According to HISS, ordered LaTe$_{0.5}$S$_{0.5}$ (No. 160) (on the lattice of Y2TeS) has a density of states within about 0.2 eV of the Fermi energy of 0.086 states/eV per atom. At the DFT (r2SCAN) level, ScYP$_2$ (No. 123) shows a polycrystalline shear modulus in the Voigt-Reuss-Hill approximation of 66.08 GPa, a Young's modulus (Voigt–Reuss–Hill average) of 160.7 GPa, a highest Gamma-point phonon wavenumber of the calculated cell of 330.4 cm-1, an energy of mixing ΔE$_{mix}$ (reference states: ScP and YP, both in space group Fm$\bar{3}$m) of 51.95 meV/atom, a ν$_{VRH}$ of 0.216 and a longitudinal sound velocity v$_l$ (polycrystalline) of 6.863 km/s. According to GFN1-xTB (tight binding), Al$_2$GaAs$_3$ (No. 44) (at 1 GPa) has a V/N of 22.1 Å³/atom. At the hybrid DFT (HSE06) level, CuPdBa$_2$Sb$_2$ (No. 187) shows a single-crystal elastic constant C33 of 73.64 GPa, a single-crystal elastic constant C44 of 25.85 GPa, a ν$_{VRH}$ of 0.282, a longitudinal sound velocity v$_l$ (polycrystalline) of 3.626 km/s, a S-wave velocity of the polycrystalline material of 1.996 km/s and a Θ$_D$ (elastic) of 213.5 K. According to PET-OMat-S (machine-learned potential), HfNbSi2As2 (P4mm) has a polycrystalline shear modulus in the Voigt-Reuss-Hill approximation of 78.76 GPa, a Young's modulus (Voigt–Reuss–Hill average) of 196.8 GPa, a single-crystal elastic constant C11 of 227.3 GPa, a single-crystal elastic constant C12 of 80.23 GPa, a single-crystal elastic constant C13 of 81.73 GPa and a single-crystal elastic constant C33 of 235.9 GPa. At the DFT (r2SCAN) level, AlGa$_2$In$_2$Sb$_5$ (No. 119) shows a S-wave velocity of the polycrystalline material of 2.305 km/s and a Θ$_D$ (elastic) of 241.7 K. At the optB88-vdW level, Pd$_2$InMg$_4$Sr (No. 71) (remark: doubtful: it includes the strain energy of another functional's geometry) shows an energy of mixing ΔE$_{mix}$ (reference states: SrMg$_5$Pd$_2$ and SrIn$_5$Pd$_2$, both in space group Immm) of -18.91 meV/atom. According to DFT (PBEsol), InSnSb2 (Cmmm) (on the lattice of AuSnSb2) has a mean NN distance of 2.921 Å and an average In-site bond length (6 nearest neighbors) of 2.924 Å. Experiment gives MgWO4 (P2/c) a highest zone-centre phonon of 917 cm⁻¹ (Raman spectroscopy). According to PET-OMAD-S (machine-learned potential), magnesium tungstate (No. 63) (remark: without LO-TO splitting) has an ω$_{max}$(Γ) of 975 cm-1. According to DFT (PBEsol), AuCs$_2$I (No. 225) has a V/N of 41.7 Å³/atom. At the r2SCAN+SOC level, RbCa4P2As (P4/mmm) shows an effective mass of electrons of 0.53 m₀. According to DFT-LDA, tungsten dinitride (No. 187) (-1.2% biaxial strain in the (10-10) plane) has a calculated smallest direct gap of 1.585 eV. According to DFT (r2SCAN), SnPtO4 (I41md) has a calculated E$_{gap}$ of 1.26 eV. According to WC, In$_2$AgCuS$_2$Se$_2$ (No. 1) (remark: doubtful: it includes the strain energy of another functional's geometry) has a heat of formation of -0.42 eV/atom. According to DFT (PBEsol), Zn$_3$CdS$_3$Te (No. 8) (+1.5% uniaxial strain along [100]) has a strain energy per atom of 1.074 meV/atom and a uniaxial tensile stress (negative in compression) of 1.025 GPa. According to TM, AlB$_3$N$_4$ (No. 215) (at 8 GPa) has a calculated E$_{gap}$ of 3.58 eV. According to DFT (PBEsol), In$_2$Pd (No. 140) has an unscreened plasma energy averaged over polarisation directions of 6.463 eV, an intraband plasma energy for polarisation parallel to the basal plane of 6.839 eV, a bare c-axis plasma frequency ω$_p$,c of 5.638 eV, a ρ × λ (directional average) of 11.45 10⁻¹⁶ Ω m², a resistivity–mean free path product in the basal plane of 10.74 10⁻¹⁶ Ω m² and a ρλ figure of merit for c-axis transport of 13.18 10⁻¹⁶ Ω m². According to PET-OMAD-S (machine-learned potential), CoMn$_3$ (No. 221) (remark: without LO-TO splitting) has an ω$_{max}$(Γ) of 233 cm-1. According to MS0, Bi$_2$Se$_5$ (No. 43) (remark: doubtful: it includes the strain energy of another functional's geometry) has a heat of formation of -0.10 eV/atom. According to r2SCAN+rVV10, Ga$_2$Lu$_2$La (No. 139) has a V/N of 25.7 Å³/atom. In the lab, CaGeO3 (Pnma) shows a volume of 10.32 Å³/atom (diffraction). According to rigid-ion Morse (force field), cubic CaGeO3 perovskite (Pm-3m) has a V/N of 10.5 Å³/atom. At the r2SCAN+SOC level, Zn$_2$Ti (No. 164) (on the lattice of ScZn2) shows a density of states within about 0.2 eV of the Fermi energy of 0.655 states/eV per atom. According to HSE06+BSE, aluminum thiophosphate (No. 16) has a lowest direct exciton binding energy of 1.166 eV and a RI at 589 nm (incl. excitons) of 2.198. At the DFT (PBEsol) level, Al$_2$InP$_2$Sb (No. 119) shows a lattice parameter a of 4.122 Å, a lattice parameter c of 17.52 Å, a theoretical density of 3.934 g/cc and a mean NN distance of 2.472 Å.